Computed values

Crystal; Symmetry; System; experimental value; Method; Remark; Result
cubic Ag-Al compound AgAl; P213; -; -; MS2; -; density of states within about 0.2 eV of the Fermi energy 0.213 states/eV per atom
L12 TiPd3; -; -; -; PBEsol+DMFT; -; "largest long-lived d-shell local moment in the paramagnetic state 0.198 μB; largest instantaneous d-electron local moment 1.602 μB; m*/m_band 1.220"
monoclinic Ag-Pd-Au-Sn compound AgPd3Au2Sn8; Pm; -; -; GGA-PBEsol; -; mean atomic volume 22 Å³ per atom
orthorhombic bismuth tantalum oxide BiTaO4; Cmc21; -; BiTaO4 (P-1): band gap 3.06 eV (powder, UV-vis diffuse reflectance); r2SCANh; -; computed band gap 3.9 eV
tetragonal mercury beryllium telluride Hg2BeTe3; I4/mmm; -; -; MACE-MPA-0 (machine-learned potential); -; ΔEf 0.1 eV atom⁻¹
tetragonal Cr-Fe-Al compound CrFe5Al2; I4/mmm; uniaxially strained by +2.4% along [001], zero transverse strain; -; MS1; -; "density of states within about 0.2 eV of the Fermi energy 0.391 states/eV per atom; spin polarisation near the Fermi level 75.45 %; largest single-site spin moment (m_max) 2.654 μB"
rhombohedral Zr3VC3N; R3m; -; -; r2SCAN+D3(BJ); -; ΔEf -1.2 eV atom⁻¹
tetragonal vanadium oxide VO2; I41/amd; -; VO2 (P21/c): formation enthalpy -713 kJ/mol (298 K); HSE06 hybrid DFT; doubtful: it includes the strain energy of another functional's geometry; ΔEf -2.6 eV atom⁻¹
tetragonal Mn-Cu-Al compound MnCu4Al5; P4/mmm; -; -; GGA-PBEsol; doubtful; density of states within about 0.2 eV of the Fermi energy 0.351 states/eV per atom
Ag9Li; P4/m; -; -; SevenNet-0 (machine-learned potential); -; "Hill shear modulus 16.44 GPa; VRH Young's modulus 46.15 GPa; C11 98.37 GPa; C12 68.47 GPa; C13 73.51 GPa; C33 92.02 GPa"
tetragonal Ta-Ag compound TaAg8; I4/mmm; under 4 GPa pressure; -; GGA-PBEsol; -; mean atomic volume 16 Å³ per atom
SrScSb; I4/mmm; -; -; SevenNet-l3i5 (machine-learned potential); -; "Hill shear modulus 18.77 GPa; VRH Young's modulus 49.01 GPa; C11 65.04 GPa; C12 42.51 GPa; C13 27.31 GPa; C33 58.41 GPa"
B2 NiMn; Pm-3m; +0.5% biaxial strain in the (001) plane; -; OFR2; -; "density of states within about 0.2 eV of the Fermi energy 0.699 states/eV per atom; average vF 3.374 10⁵ m/s; spin polarisation near the Fermi level -57.55 %; largest single-site spin moment (m_max) 3.607 μB; energy difference ΔE with respect to the unstrained lattice -0.807 meV atom⁻¹; average in-plane stress (tensile positive) -0.853 GPa"
L10 FePt; P4/mmm; -; "ordered moment 2.8 μB (for Fe, by neutron diffraction, on a bulk sample); FePt (face-centered tetragonal, P4/mmm): magnetic anisotropy constant 7 MJ/m³"; GGA-PBEsol; -; "density of states within about 0.2 eV of the Fermi energy 0.647 states/eV per atom; average vF 5.121 10⁵ m/s; spin polarisation near the Fermi level -34.84 %; largest single-site spin moment (m_max) 2.855 μB; magnetocrystalline anisotropy energy (MAE, easy axis positive) 1.469 meV atom⁻¹; volumetric magnetocrystalline anisotropy Kmc (positive for easy axis, negative for easy plane) 17.55 MJ/m³"
orthorhombic Ti-Co-Al compound Ti2CoAl3; Cmmm; -; -; r2SCAN meta-GGA; doubtful; ΔEf -0.4 eV atom⁻¹
monoclinic Ba2SiO4; P21/m; ε_biax = -3.6% in the (100) plane; -; r2SCAN-L; doubtful; conduction-band effective mass 0.50 m0
rhombohedral Pd-Cu compound PdCu; R-3m; under 9 GPa pressure; PdCu (Pm-3m) at ambient pressure: volume 13.34 Å³/atom (diffraction); r2SCAN meta-GGA; -; mean atomic volume 13 Å³ per atom
orthorhombic ordered Hf1.5Ti0.5CrSi2; Amm2; -1% uniaxial deformation along [100]; -; r2SCAN+SOC; -; density of states within about 0.2 eV of the Fermi energy 0.427 states/eV per atom
tetragonal Mo-Pd compound MoPd8; I4/mmm; ε_biax = +0.75% in the (001) plane; -; GGA-PBEsol; -; mean atomic volume 15 Å³ per atom
monoclinic ordered AgSr0.5Ca0.5MgSiN3; C2; -; -; HSE06 hybrid DFT; -; mean atomic volume 13 Å³ per atom
indium antimonide InSb; -; ε_biax = +0.8% in the (110) plane; -; r2SCAN meta-GGA; -; "energy difference ΔE with respect to the unstrained lattice 1.116 meV atom⁻¹; average in-plane stress (tensile positive) 0.657 GPa"
orthorhombic hafnium aluminum nitride Hf3AlN; Cmcm; -; -; GGA-PBEsol; -; mean atomic volume 16 Å³ per atom
hexagonal Hf-Ir-Au-Al compound Hf3IrAu2Al3; P-62m; under 12 GPa pressure; -; MS0; -; computed band gap 0.0 eV
orthorhombic Ga4BPAs4; Imm2; -; -; PET-OMAD-S (machine-learned potential); -; ΔEf -0.2 eV atom⁻¹